DFT-HSE06 predicts that PdPt₂Bi₂ in R3̄m (remark: without LO-TO splitting) has a highest-frequency Γ mode without LO–TO splitting of 162 1/cm.
DFT-PBEsol predicts that Ca2PtAuP2 in P-6m2 (+1.5% biaxial strain in the (001) plane) (remark: without LO-TO splitting) has a highest-frequency Γ mode without LO–TO splitting of 313 1/cm.
DFT-HSE06 gives SrMgPtGe2 in I-4m2 (+2.25% biaxial strain in the (001) plane) (remark: without LO-TO splitting) a highest-frequency Γ mode without LO–TO splitting of 278 1/cm.
DFT-r2SCAN gives Ni₃Sn₄ in C2/m (+3.6% shear strain between [010] and [100]) (remark: without LO-TO splitting) a highest-frequency Γ mode without LO–TO splitting of 242 1/cm.
HSE12s gives Ti₂NbAl₅ in Pmmm (remark: without LO-TO splitting) a highest-frequency Γ mode without LO–TO splitting of 364 1/cm.
DFT-PBEsol gives K2CdSiSe4 in I-42m (on the lattice of K2CdSiTe4) (remark: without LO-TO splitting) a highest-frequency Γ mode without LO–TO splitting of 385 1/cm.
DFT-r2SCAN predicts that CsRb₂NbSe₃Te in Cm (+3% uniaxial strain along [010]) (remark: without LO-TO splitting) has a highest-frequency Γ mode without LO–TO splitting of 318 1/cm.
N12 gives HfCuGaAl in Pmmm (remark: without LO-TO splitting) a highest-frequency Γ mode without LO–TO splitting of 329 1/cm.
DFT-PBEsol predicts that ordered In₀.₄Al₀.₆N in R3m (+2% biaxial strain in the (0001) plane, other dimensions held) (remark: without LO-TO splitting) has a highest-frequency Γ mode without LO–TO splitting of 790 1/cm.
BLYP predicts that Cs₂AgRhF₆ in Fm3̄m (remark: without LO-TO splitting) has a highest-frequency Γ mode without LO–TO splitting of 447 1/cm.
DFT-PBEsol gives SrPbZnO₂ICl in Cm (remark: without LO-TO splitting) a highest-frequency Γ mode without LO–TO splitting of 634 1/cm.
MACE-MPA-0 (machine-learned potential) gives Lu₂Sc₃In₂N₇ in R3m (remark: without LO-TO splitting) a highest-frequency Γ mode without LO–TO splitting of 602 1/cm.
DFT-r2SCAN gives α-quartz SiO2 in P3221 (remark: without LO-TO splitting) a highest-frequency Γ mode without LO–TO splitting of 1163 1/cm. Experiment gives it a highest zone-centre phonon of 1157 cm⁻¹ (1.5 K, infrared reflectivity fit).
PET-OMat-S (machine-learned potential) predicts that MnFe₂Ni₃ in P4/mmm (remark: without LO-TO splitting) has a highest-frequency Γ mode without LO–TO splitting of 255 1/cm.
DFT-r2SCAN gives Cd₂HfSnO₆ in R3 (-3% biaxial strain in the (0001) plane) (remark: without LO-TO splitting) a highest-frequency Γ mode without LO–TO splitting of 780 1/cm.
PET-OMat-S (machine-learned potential) predicts that ordered HfTe₀.₇₅Se₀.₂₅ in C2 (remark: without LO-TO splitting) has a highest-frequency Γ mode without LO–TO splitting of 205 1/cm.
GAM predicts that MgZnSi in F4̄3m (remark: without LO-TO splitting) has a highest-frequency Γ mode without LO–TO splitting of 259 1/cm.
PET-OMAD-S (machine-learned potential) gives ordered Ga₀.₅Al₀.₅P in P2/m (remark: without LO-TO splitting) a highest-frequency Γ mode without LO–TO splitting of 454 1/cm.
HISS predicts that Li2BeSiTe4 in I-4 (remark: without LO-TO splitting) has a highest-frequency Γ mode without LO–TO splitting of 453 1/cm.
DFT-r2SCAN predicts that B₅NAs₄ in Imm2 (remark: without LO-TO splitting) has a highest-frequency Γ mode without LO–TO splitting of 908 1/cm.
DFT-PBEsol predicts that TlGa₃Al₂P₆ in P3m1 (remark: without LO-TO splitting) has a highest-frequency Γ mode without LO–TO splitting of 451 1/cm.
DFT-PBEsol gives Na2HgSe2 in I4/mmm (remark: without LO-TO splitting) a highest-frequency Γ mode without LO–TO splitting of 257 1/cm.
DFT-HSE06 predicts that ordered Cs₀.₅Rb₀.₅GeF₃ in Pm (on the lattice of CsKGe2F6) (remark: without LO-TO splitting) has a highest-frequency Γ mode without LO–TO splitting of 565 1/cm.
DFT-PBEsol predicts that RbCsAg₃AuAs₂ in Cm (remark: without LO-TO splitting) has a highest-frequency Γ mode without LO–TO splitting of 298 1/cm.
PET-OMat-S (machine-learned potential) gives TiGaSi in Cmcm (at 3 GPa) (remark: without LO-TO splitting) a highest-frequency Γ mode without LO–TO splitting of 403 1/cm.
DFT-PBEsol gives NiCu₃Mg₂ in P3̄m1 (remark: without LO-TO splitting) a highest-frequency Γ mode without LO–TO splitting of 283 1/cm.
SevenNet-l3i5 (machine-learned potential) gives YGa in Cmcm (remark: without LO-TO splitting) a highest-frequency Γ mode without LO–TO splitting of 170 1/cm.
DFT-r2SCAN predicts that ordered Ba₀.₇₅Sr₀.₂₅O in Pm3̄m (+1.5% shear strain between [110] and [001]) (remark: without LO-TO splitting) has a highest-frequency Γ mode without LO–TO splitting of 235 1/cm.
DFT-r2SCAN gives Ta5Ru in Cmmm (+4.5% uniaxial strain along [100]) (remark: without LO-TO splitting) a highest-frequency Γ mode without LO–TO splitting of 198 1/cm.
PET-MAD-S 1.6 (machine-learned potential) gives ordered In₀.₅Ga₀.₅BAs₂ in Amm2 (on the lattice of InGaB2P4) (remark: without LO-TO splitting) a highest-frequency Γ mode without LO–TO splitting of 675 1/cm.
DFT-PBEsol gives NaTlSe₂ in P6̄m2 (remark: without LO-TO splitting) a highest-frequency Γ mode without LO–TO splitting of 197 1/cm.
DFT (LDA) gives Ti6Ga2O in P-3m1 (remark: without LO-TO splitting) a highest-frequency Γ mode without LO–TO splitting of 534 1/cm.